Simulation summary

* B2 AlRh (space group Pm-3m): DFT (PBE) (remark: doubtful) Fermi-surface average of vF 5.030 10⁵ m/s
* YSc2In2N5 (space group R-3m): MACE-MPA-0+D3(BJ) (machine-learned potential) lowest zone-centre optic mode frequency (negative when imaginary) 74.61 cm^-1
* CSi3 (space group Pm): DFT (PBEsol) mean C-site bond distance (CN = 4) 1.910 Å
* SnSi4C5 (space group I-4m2), +1.12% [110]/[001] shear strain: MACE-MPA-0+D3(BJ) (machine-learned potential) total energy per atom referenced to zero strain 0.728 meV per atom, shearing stress (τ) 1.839 GPa
* BaCuCoAs2 (space group I-4m2): DFT (PBE) magnetic moment 0.16 μB/atom
* B2NP (space group R3m), biaxial ε∥ = +0.75%, (0001) plane: DFT (PBE) total energy per atom referenced to zero strain 1.472 meV per atom, mean in-plane stress σ∥ (positive = tensile) 3.689 GPa
* Fe9CoPd2 (space group P4/mmm), biaxial ε∥ = +0.75%, (001) plane: DFT (PBEsol) volume per atom 12.0 Å3/atom
* NaPdGa6 (space group P4/mmm): MS2 density of electronic states g(E) within roughly 0.2 eV on either side of the Fermi level 0.306 states/eV per atom
* tin dioxide (space group I4/m), uniaxially strained by -1.6% along [001]: PET-OMat-S (machine-learned potential) volume per atom 15.6 Å3/atom; vs observed: unstrained SnO2 (P42/mnm): volume 11.92 Å³/atom (diffraction)
* CdSnPSb (space group R3m), pressure: 2 GPa: DFT (PBEsol) volume per atom 28.8 Å3/atom
* MoFeAl6 (space group C2/m), biaxial ε∥ = -1.2%, (100) plane: DFT (PBEsol) cell length a 8.935 Å, length of lattice vector b 3.586 Å, c-axis length 7.698 Å, density ρ 4.682 g/cc, mean distance to the closest neighbouring atom 2.610 Å, minimum first-shell distance around Mo 2.705 Å
* AgNaCl2 (space group R-3m): DFT (PBEsol) formation energy from the elements -1.12 eV per atom
* MnFePtNi5 (space group Pmm2): DFT (PBEsol) volume per atom 11.4 Å3/atom
* Ag5SnPbO6 (space group P312), uniaxially strained by -1.5% along [11-20]: r2SCAN meta-GGA calculated E_gap 0.00 eV
* PtRu3SiGe3 (space group Pm): DFT (PBE) density ρ 10.25 g/cc, mean distance to the closest neighbouring atom 2.485 Å, cell length a 5.870 Å, length of lattice vector b 3.140 Å, c-axis length 6.540 Å, β (conventional cell) 90.82 deg
* NiCoPt6 (space group P4mm): DFT (PBE) (remark: not the ground state) magnetic moment 0.00 μB/atom